Simulation summary

tetragonal rutile SnO2, started as rutile by PBE0@PBE → calculated electronic band gap 3.48 eV [experimental value: band gap 3.6 eV (tetragonal)]
nordenskiöldine (CaB2SnO6) by HSE06@PBE → calculated electronic band gap 5.54 eV
ordered Sn0.625Si0.375 in P3m1, no. 156, +1.5% biaxial strain in the (0001) plane by PBE+SOC → calculated electronic band gap 0.00 eV
MnTe in Fm-3m, no. 225, spins alternating (111) planes by TPSS → calculated electronic band gap 0.00 eV [experimental value: MnTe (hexagonal, P63/mmc): optical gap 1.35 eV (80 K, optical absorption)]
CdS in P63/mmc, no. 194, at 3 GPa by GW (G0W0 from PBE) → calculated electronic band gap 1.35 eV [experimental value: CdS (P63mc) at ambient pressure: band gap 2.42 eV (bulk)]
ordered Cd0.2Zn0.8S in I-4m2, no. 119, on the lattice of CdZn4Se5 by DFT-HSE06 → calculated electronic band gap 2.26 eV [experimental value: Cd0.2Zn0.8S (alloy, F-43m): band gap 3.25 eV (film, 190 nm, optical absorption)]
beta-InSe, +1% biaxial strain in the (0001) plane by HSE06@PBE → calculated electronic band gap 0.80 eV [experimental value: InSe (P63/mmc): band gap 1.34 eV (as the energy of the lowest free exciton, at 17 K, by optical absorption, on a single crystal)]
Pt3Au in Pm-3m, no. 221, on the lattice of Ni3Au by DFT-PBEsol → calculated electronic band gap 0.00 eV